First-principles data

1. InGa2N3 [Cm], Cm order with 44% unlike pairs: GGA-PBEsol volumetric mass density 6.455 g cm⁻³, mean distance to the closest neighbouring atom 1.974 angstrom, lattice constant a 17.15 angstrom, lattice parameter b 3.290 angstrom, lattice parameter c 5.732 angstrom, β (conventional cell) 109.5 °
2. Pb3HfTi2O9 [Cm]: r²SCAN compression modulus 98 GPa
3. h-magnesia, +0.75% [0001] uniaxial strain: HSE06@PBE calculated direct band gap 4.829 eV; vs experiment: unstrained MgO (Fm-3m): band gap = 7.8 eV
4. cubic manganese chromite [No. 216]: GGA-PBEsol volume 10.5 Å³/atom; vs experiment: MnCr2O4 (Fd-3m): volume = 10.72 Å³/atom (diffraction)
5. monoclinic Hf4SSe6Te [No. 6]: PET-MAD-S 1.6+D3(BJ) (machine-learned potential) volume 25.5 Å³/atom
6. trigonal silicon diselenide [No. 152]: r²SCAN ΔEf -0.38 eV atom⁻¹; vs experiment: SiSe2 (Ibam): formation enthalpy = -180 kJ/mol (298 K, thermochemical tables)
7. trigonal lanthanum yttrium oxide [No. 156], (0001) biaxial strain, ε = -1.2%: PET-OMat-S (machine-learned potential) strain energy per atom 3.448 meV/atom, avg. in-plane stress (+ = tension) -3.059 GPa
8. δ-molybdenum mononitride [No. 186], +1% [0001] uniaxial strain: GGA-PBE density of states within about 0.4 eV of the Fermi energy 0.421 states/eV per atom, stress along the uniaxial loading direction (positive for tension) 5.934 GPa
9. orthorhombic Pt2Ge [No. 62]: GGA-PBEsol (remark: doubtful: it includes the strain energy of another functional's geometry) ΔEf -0.35 eV atom⁻¹
10. monoclinic InCu3O2 [No. 3], +3.6% equibiaxial strain in (001), other strain components zero: GGA-PBE avg. in-plane stress (+ = tension) 3.589 GPa
11. orthorhombic Al3B5N8 [No. 25], under 4.5 GPa pressure: rev-vdW-DF2 volume 9.4 Å³/atom
12. cubic magnesium plumbide [No. 225], +2% [110] uniaxial strain: GGA-PBEsol volume 26.8 Å³/atom; vs experiment: unstrained Mg2Pb (Fm-3m): volume = 26.38 Å³/atom (293 K, diffraction)
13. Pb2ZrSnS6 [Cm]: GGA-PBEsol me* 0.80 mₑ
14. Ga5P2As3 [R3m]: PET-OMAD-S+D3(BJ) (machine-learned potential) volume 21.0 Å³/atom
15. rhombohedral Eu3FeZn5 [No. 148]: PBE+U volume 22.7 Å³/atom
16. tetragonal stannic oxide [No. 87], +0.8% [001] uniaxial strain: PET-OMat-S (machine-learned potential) strain energy per atom 0.685 meV/atom, stress along the uniaxial loading direction (positive for tension) 1.739 GPa